1. Mg4Sn3SiN8 (P3m1, trigonal): PBEsol volumetric mass density 4.689 g cm⁻³, average distance from each atom to its closest neighbor 1.941 Å, a-axis length 6.674 Å, length of lattice vector c 5.449 Å, mean nearest-neighbor distance dNN(Si) 1.670 Å, mean nearest-neighbor distance dNN(Sn) 1.987 Å
2. NiZnAl4 (100) (I422, tetragonal), film 9.1 angstroms in thickness: PBEsol average distance from each atom to its closest neighbor 2.423 Å, slab thickness d between the centres of the outermost atoms 7.504 Å, minimum interatomic distance 2.378 Å
3. NaAuTe (11-20) (P63/mmc, hexagonal), film 7.1 angstroms in thickness: PBE+D4 EA 3.6 eV
4. tungsten mononitride (P63mc, hexagonal), neutral interstitial B atom, cell size N_atoms = 36: r2SCAN+rVV10 near-Fermi-level density of states (DOS, window half-width ≈ 0.4 eV) 0.530 states/eV per atom
5. TaSnSe4 (C2/m), sheet, 2 layers: r2SCAN+rVV10 near-Fermi-level density of states (DOS, window half-width ≈ 0.2 eV) 0.251 states/eV per atom
6. Ga4Al4P3As5 (Pm, monoclinic): PBEsol a-axis length 6.823 Å, cell parameter along the b axis 3.941 Å, length of lattice vector c 12.96 Å
7. GeBiSbTe4 (R3m, rhombohedral), neutral Sb vacancy defect, 28-atom supercell, referenced to the pure elements: LDA (remark: doubtful: it includes the strain energy of another functional's geometry) energy of formation 1.5 eV
8. InGa2P3 (10-10) (P63mc, hexagonal), film 10.2 angstroms in thickness: PBEsol specific surface energy 0.6 J/m2
9. 3C-carborundum, neutral interstitial Li atom, cell size N_atoms = 32: r2SCAN+D3(BJ) (remark: doubtful: the moment doesn't fit the electron count, so bands are partly filled on this k-mesh) net magnetic moment of the simulation cell (spin only) 0.769 Bohr magnetons, largest on-site spin moment 0.013 Bohr magnetons
10. SiGe2N4 (I-42d, tetragonal): vdW-DF-cx volume per atom 11 Å³ per atom
11. ordered CdS0.75Se0.25 (010) (Cm, monoclinic), film 4.2 angstroms in thickness: PBE EA 3.8 eV
12. MnCo2Ni (110) (Pmm2, orthorhombic), film 6.1 angstroms in thickness: r2SCAN+rVV10 work function Φ 4.8 eV
13. Ta3NbC2S4, sheet: rev-vdW-DF2 (remark: doubtful) work function Φ 5.7 eV
14. Mg2Zn (I4/mmm, tetragonal): PBE a-axis length 3.163 Å, length of lattice vector c 11.81 Å, volumetric mass density 3.205 g cm⁻³, average distance from each atom to its closest neighbor 2.868 Å, minimum interatomic distance 2.868 Å
15. TaWMo (11-20) (P3m1, trigonal), film 4.5 angstroms in thickness: PET-OMat-S (machine-learned potential) specific surface energy 2.7 J/m2
16. ZrNBr (R-3m), sheet, 1 layer: LDA IP 6.5 eV
17. ordered InSb0.75As0.25 (I-42m, tetragonal): RPBE+D3 (remark: doubtful: it includes the strain energy of another functional's geometry) mixing enthalpy with respect to I-4m2 InSb and I-4m2 InAs 8.435 meV/atom
18. cubic caesium lead chloride (Pm-3m, cubic): PET-OMat-S+D3(BJ) (machine-learned potential) formation energy from the elements -1.8 eV/atom
19. Ba2ZrSnO6 (Fm-3m, cubic), N at the O position, substitution level 1/24: RPBE (remark: doubtful: it includes the strain energy of another functional's geometry) substitution energy E_sub 4.9 eV
20. ScCu2InO4 (C2/m): HSEsol calculated minimum direct band gap 2.675 eV
21. GdYGe2 (Amm2, orthorhombic): r2SCAN volume per atom 23 Å³ per atom
22. ordered Sc0.5In0.5N (P3m1, trigonal), Ge at the In position (site 1 of 3), substitution level 1/9: PBE0 (remark: doubtful) net magnetic moment of the simulation cell (spin only) 0.500 Bohr magnetons, largest on-site spin moment 0.061 Bohr magnetons
23. GaAlO3 (R-3, rhombohedral): PBEsol formation energy from the elements -2.5 eV/atom
24. ordered OsGe0.25Sn0.75 (R3, rhombohedral): MACE-MPA-0 (machine-learned potential) elastic stiffness constant C44 68.23 GPa, highest phonon frequency at q = 0 for the cell used in the calculation 229.1 cm⁻¹, polycrystalline Poisson's ratio ν (Hill average) 0.311, polycrystalline longitudinal elastic wave velocity vl 4.339 km/s, S-wave velocity of the polycrystalline material 2.270 km/s, elastic-constant Debye temperature TD 295.2 K
25. ilmenite-type zinc metatitanate: PBEsol calculated minimum direct band gap 3.096 eV [experiment: band gap = 3.06 eV]
26. CdZnSSe (P3m1): HSE06@PBE calculated largest energy gap near the Fermi level 1.540 eV, calculated gap between the highest occupied and lowest unoccupied levels 1.540 eV [experiment: Cd0.5Zn0.5S0.5Se0.5 (wurtzite, P63mc): band gap = 2.45 eV (film, 300 K, optical transmission)]
27. Mn3Ir (10-10) (P63/mmc, hexagonal), film 13.4 angstroms in thickness: PBE (remark: doubtful) average distance from each atom to its closest neighbor 2.420 Å, slab thickness d between the centres of the outermost atoms 11.81 Å, minimum interatomic distance 2.335 Å
28. ordered Mg0.5Zn0.5O (P4/mmm, tetragonal), Li at the Zn position, -1.5% biaxial strain in the (001) plane, 1/8 doping: LDA (remark: doubtful: it includes the strain energy of another functional's geometry) substitution energy E_sub -0.4 eV
29. PtAgCu3 (R3m), (11-20) surface, 4.1 Å film: AM05 near-Fermi-level density of states (DOS, window half-width ≈ 0.2 eV) 0.634 states/eV per atom
30. platinous iodide (P-1, triclinic), Bi at the Pt position, substitution level 1/12: PBEsol a-axis length 6.833 Å, cell parameter along the b axis 6.955 Å, length of lattice vector c 8.588 Å, average bond length at the dopant site (4 nearest neighbors) 3.048 Å, volume change per atom 2.271 %
31. W4Te3SSe4 (Pm, monoclinic): r2SCAN+rVV10 formation energy from the elements -0.4 eV/atom
32. SnGe3O8 (C2): MACE-MPA-0 (machine-learned potential) volume per atom 17 Å³ per atom